DFT results

formula  symmetry  case  method  remark  cell volume per atom [Å³/atom]  experimental value
C$_{16}$H$_{10}$O$_{4}$S$_{10}$  P$\bar{1}$  P = 2 GPa  rev-vdW-DF2  doubtful: the cell isn't fully relaxed  11.9  C16H10O4S10 (P-1) at ambient pressure: volume = 13.41 Å³/atom (110 K, diffraction)